Zn6Rh3Ta2Hf (space group Cmm2) was studied in DFT (PBEsol), where its formation energy equals -0.30 eV/atom. A free-standing 2D crystal of Mn2TaS6 (space group C2/m) (1-layer-thick film) was studied in r2SCAN+rVV10, where its work function equals 5.33 eV. ScAg3Zn8 (space group P3m1) was studied in DFT (PBEsol) (remark: doubtful), where its energy of mixing from ScZn2 and AgZn2 in the P63/mmc structure equals -15.98 meV/atom. Within DFT (r2SCAN), a neutral Li interstitial (Li(i)) in ordered GaP0.2As0.4Sb0.4 (space group P1) (30-atom simulation cell, with respect to the elemental phases) (remark: doubtful) is found to have a formation energy of 0.10 eV. Within DFT (r2SCAN), TlHClBr (space group Cm) is found to have a mean electron effective mass of 0.63 m_e. Within BEEF-vdW, substitutional Al on the Ga site (Al(Ga)) in GaNi2GeO6 (space group R3) (1-in-4 replacement) is found to have a density of states within about 0.4 eV of the Fermi level of 0.235 states/eV per atom, a spin polarisation near the Fermi level of 94.85 %, a net spin moment of the cell of 12 μB and a largest spin moment on one atom of 1.221 μB. A (001)-oriented surface of Cu4YAs2 (space group P42/mnm) (thickness t = 9.7 Å) was studied in DFT (r2SCAN), where its surface energy equals 1.15 J/m2. Within DFT (r2SCAN), Zn substituting for Mg in MgSc2In (space group Fm-3m) (1 in 8) is found to have a lattice constant a of 7.072 Å, a mean distance from the doped site to its 8 nearest neighbours of 2.953 Å and a change in volume per atom of -1.043 %. Within DFT (r2SCAN), ZnAg (space group Fd-3m) is found to have a volume of 15.8 Å³/atom. Measurements on ZnAg (Pm-3m) find a volume of 15.72 Å³/atom (diffraction). Within HSE03+SOC, a (110)-oriented surface of GaRh2Ta (space group P4/mmm) (thickness t = 4.1 Å) is found to have a work function of 4.42 eV. Within DFT (PBEsol), a neutral Os-on-Cl antisite (Os(Cl)) in a sheet of OsO2Cl2 (20-atom simulation cell, with respect to the elemental phases) (remark: doubtful) is found to have a formation energy of 4.58 eV. Within DFT (PBEsol), a neutral Ge-on-Sn antisite (site 1 of 3) in SnGe (space group P-6m2) (36-atom cell) is found to have a calculated gap between filled and empty levels of 0.000 eV. A (010)-oriented surface of ordered Cd0.8Hg0.2S0.8Se0.2 (space group Cm) (thickness t = 8.3 Å) was studied in Stillinger-Weber (force field), where its surface energy equals 0.83 J/m2. Within optB88-vdW, Bi3SbGa2Te9 (space group Cm) (remark: doubtful: the gap is so narrow that the bands may be inverted) is found to have a mean electron effective mass of 0.18 m_e. Within HISS+SOC, a (11-20)-oriented surface of Cd2MgS2Te (space group P3m1) (thickness t = 4.2 Å) is found to have a calculated smallest direct gap of 3.602 eV. Within DFT (PBEsol), a (100)-oriented surface of SnPbS2 (space group Pmmn) (thickness t = 4.1 Å) is found to have a calculated band gap of 1.47 eV. Experiment gives bulk SnPbS2 (Pnma) an optical gap of 1.05 eV. Within hybrid DFT (HSE06), K2ZrCl4Br2 (space group I4/m) is found to have a formation energy of -2.00 eV/atom. SnGeSTe (space group Pm) was studied in r2SCAN+rVV10, where its hole mass (harmonic mean over directions) equals 0.265 m_e. W substituting for Zr in ZrGeO4 (space group I41/a) (1 in 4) was studied in DFT (r2SCAN) (remark: doubtful: the run may have ended in a false, metastable or unconverged electronic or spin state), where its net spin moment of the cell equals 2 μB and its largest spin moment on one atom equals 1.211 μB. A (110)-oriented surface of CuGd (space group Pm-3m) (thickness t = 9.7 Å) was studied in DFT (PBEsol), where its calculated band gap equals 0.00 eV. Within DFT (PBEsol), ordered AgTe0.5S0.5 (space group Cmc21) is found to have an elastic Debye temperature of 161.9 K. Substitutional Hf on the Nb site (Hf(Nb)) (next to 2 C and 4 N) in Nb3TiC2N2 (space group I4/mmm) (1-in-12 replacement) was studied in hybrid DFT (HSE06), where its density of states within about 0.4 eV of the Fermi level equals 0.318 states/eV per atom. Within DFT (r2SCAN), substitutional Se on the As site (Se(As)) in Ga5In2As2Sb5 (space group Imm2) (1-in-4 replacement) is found to have a lattice constant a of 4.371 Å, a lattice constant b of 30.44 Å, a lattice constant c of 6.125 Å, a mean distance from the doped site to its 4 nearest neighbours of 2.665 Å and a change in volume per atom of 1.326 %. Within DFT (r2SCAN), a (11-20)-oriented surface of Pd2ZrLaSb2 (space group P-3m1) (thickness t = 9.1 Å) is found to have a work function of 3.65 eV. A (101) thin film of RuNb8 (~9 Å thick ({310} of the parent cubic lattice), outermost Nb replaced by Zr) was studied in hybrid DFT (HSE06), where its calculated band gap equals 0.00 eV. Ni3Pd2GeSi3 (space group Amm2) was studied in DFT (PBEsol), where its volume equals 12.8 Å³/atom. Within DFT (r2SCAN), CrNi3S4 (space group P-43m) is found to have a density of states within about 0.4 eV of the Fermi level of 0.584 states/eV per atom, a spin polarisation near the Fermi level of -43.75 % and a largest spin moment on one atom of 0.537 μB. Within hybrid DFT (HSE06), a neutral Ga vacancy defect (v(Ga)) in Ga2BaSi2 (space group Cmcm) (30-atom simulation cell, with respect to the elemental phases) (remark: doubtful: it includes the strain energy of another functional's geometry) is found to have a formation energy of 2.14 eV. A (101)-oriented surface of Cu2Ag2Co (space group I4/mmm) (thickness t = 8.1 Å) was studied in DFT (r2SCAN), where its mean distance to the nearest neighbour equals 2.534 Å, its distance between the film's outermost nuclei equals 7.261 Å and its shortest distance between two atoms equals 2.446 Å. Within HISS, the (100) surface of Au6In2Sn (space group C2/m) (4.3 Å film) is found to have a density of states within about 0.2 eV of the Fermi level of 0.288 states/eV per atom. Within DFT (r2SCAN), a neutral Cu-on-Mg antisite (Cu(Mg)) in Cu3Pd3Mg2 (space group Pmmm) (32-atom simulation cell, with respect to the elemental phases) is found to have a formation energy of 1.17 eV. Within hybrid DFT (HSE06), a (001)-oriented surface of W6Ta (space group I4/mmm) (thickness t = 11.1 Å) (remark: doubtful: it includes the strain energy of another functional's geometry) is found to have a surface energy of 4.93 J/m2.